Crystal	Symmetry	Case	Theory	Remark	Result	observed
Cu4AgCo2	#160	cobalt-site iron (site 1 of 2), 25% Fe substitution	PBEsol	-	mean density of states in a window of roughly ±0.4 eV centred on EF 0.704 states/eV per atom; DOS spin polarization near EF -52.15 %; net μ_spin per cell 7.344 μB; highest spin moment of any atom 2.525 μB	-
Ga2In2Se3Te	-	neutral selenium vacancy (site 2 of 3) in a sheet, calculated in a cell of 32 atoms	HISS+SOC	doubtful	IP 6.04 eV	-
tetraberyllium boride (Be4B)	#129	(100) slab, d_slab = 10.0 Å	rev-vdW-DF2	-	mean density of states in a window of roughly ±0.2 eV centred on EF 0.119 states/eV per atom	-
UNa4O5	#87	-	HISS+SOC	-	calculated energy band gap 4.81 eV	-
Zn2LaSrSi2(11-20) surface	#164	d_slab = 6.3 Å	HSE06	doubtful: it includes the strain energy of another functional's geometry	surface energy γ 1.18 J/m^2	-
Rh4MgGe6	#121	-	PBEsol	-	c33 263.6 GPa; c44 71.70 GPa; Poisson's ratio (Hill) 0.297; vL (polycrystal) 5.517 km s⁻¹; polycrystalline transverse sound velocity 2.966 km s⁻¹; Debye characteristic temperature from elastic data 384.4 K	-
iron phosphate (FePO4)	#20	-	PBEsol	not the ground state	highest spin moment of any atom 3.756 μB	FePO4 (Pnma): ordered moment 4.15 μB (for Fe, at 2 K, by neutron diffraction, on a powder)
Ir5Cr(010) surface	#65	d_slab = 22.7 Å	HSE06	-	mean density of states in a window of roughly ±0.2 eV centred on EF 0.591 states/eV per atom; DOS spin polarization near EF 24.85 %; highest spin moment of any atom 2.813 μB	-